Simulation summary

[PBEsol] BaHfBi2 in R-3m: lowest optical phonon at the zone centre (negative if imaginary) = 73.54 cm⁻¹
[LDA] Sc-Ir-Ag compound Sc₂IrAg in Immm, orthorhombic: density of states within about 0.4 eV of the Fermi level = 0.650 states/eV per atom
[PBEsol] Sr2BaGa in P4mm: elastic constant C13 = 11.18 GPa, elastic constant C33 = 23.16 GPa, elastic constant C44 = 12.47 GPa, Poisson's ratio (Hill average) = 0.225, longitudinal speed of sound in a polycrystal = 2.909 km/s, transverse speed of sound in a polycrystal = 1.732 km/s
[r2SCAN] Zr-Fe-Co compound Zr₄FeCo in I422, tetragonal: volume = 18.5 Å³ per atom
[B1WC] Ga₂AlN₃ (gallium aluminum nitride) in P3m1, trigonal, pressure: 20 GPa: calculated smallest direct gap = 4.157 eV [experiment: Ga2AlN3 (alloy, P63mc): band gap = 4.09 eV (film, photoluminescence peak)]
[LDA] ordered Ba₂ZnSb₁.₅P₀.₅ in Cm, monoclinic (remark: doubtful: it includes the strain energy of another functional's geometry): formation energy = -0.88 eV per atom
[HSE06] Au-Ag-In compound Au₃Ag₂In in P6̄m2, hexagonal (remark: without LO-TO splitting): highest zone-center phonon frequency = 156 cm⁻¹
[PBEsol] TiGa2Al in I-4m2: elastic constant C13 = 48.24 GPa, elastic constant C33 = 222.3 GPa, elastic constant C44 = 86.50 GPa, Drude plasma energy (mean over directions) = 4.540 eV, Drude plasma energy (in the basal plane) = 4.716 eV, Drude plasma energy (along c) = 4.167 eV
[GAM] ordered Ge₀.₁₂₅Si₀.₈₇₅ in Pmm2, orthorhombic, +2% [001] uniaxial strain: volume = 20.5 Å³ per atom
[PET-OMat-S (machine-learned potential)] InAl2P2N in I-4m2: volume = 18.2 Å³ per atom
[PET-MAD-S 1.6 (machine-learned potential)] Y₃Zr₃SbAs₅ in Cm, monoclinic: transverse speed of sound in a polycrystal = 3.048 km/s, elastic Debye temperature = 353.8 K
[vdW-DF3-opt1] LaAuSi₂ (lanthanum gold silicide) in R3̄m, rhombohedral: density of states within about 0.2 eV of the Fermi level = 0.205 states/eV per atom, mean Fermi velocity = 4.844 10⁵ m/s
[PBEsol] Ba₃PtAu₂As₃ (barium platinum gold arsenide) in R32, rhombohedral: volume = 26.2 Å³ per atom
[MACE-MPA-0 (machine-learned potential)] Ba2Pd3Ga in Pmm2 (remark: without LO-TO splitting): highest zone-center phonon frequency = 181 cm⁻¹
[PBEsol] GeO₂ in C2, monoclinic: mean electronic relative permittivity = 2.805, long-wavelength refractive index (mean over directions) = 1.675 [experiment: GeO2 (P42/mnm): electronic permittivity = 4.4 (along c); GeO2 (quartz, P3121): refractive index = 1.735]
[LDA] BiTeF in P6₃mc, hexagonal: calculated band gap = 1.13 eV
[LDA] Ti5Si in Cmmm: density of states within about 0.2 eV of the Fermi level = 1.264 states/eV per atom
[r2SCAN+rVV10] Mg₂LaYNi₄Ga₄ in C2/m, monoclinic: calculated band gap = 0.00 eV
[BEEF-vdW] MoVS2Se2 in P3m1, at 3 GPa: calculated band gap = 0.00 eV
[r2SCAN] ordered Ba₀.₃₇₅Sr₀.₆₂₅Si₂ in Pm, monoclinic: volume = 27.6 Å³ per atom
[r2SCAN] Hf-Rh-Zn-Ga compound Hf₃Rh₆Zn₂Ga in Immm, orthorhombic: volume = 15.2 Å³ per atom
[optB88-vdW] WP₄ (tungsten phosphide) in C2/c, monoclinic: volume = 16.8 Å³ per atom
[r2SCAN] Hf₂Ti₂O (hafnium titanium oxide) in P4/mmm, tetragonal, +2% [110] uniaxial strain: calculated band gap = 0.00 eV
[PBEsol] VW₃CN₃ in Amm2, orthorhombic: resistivity at 300 K = 17.3 μΩ cm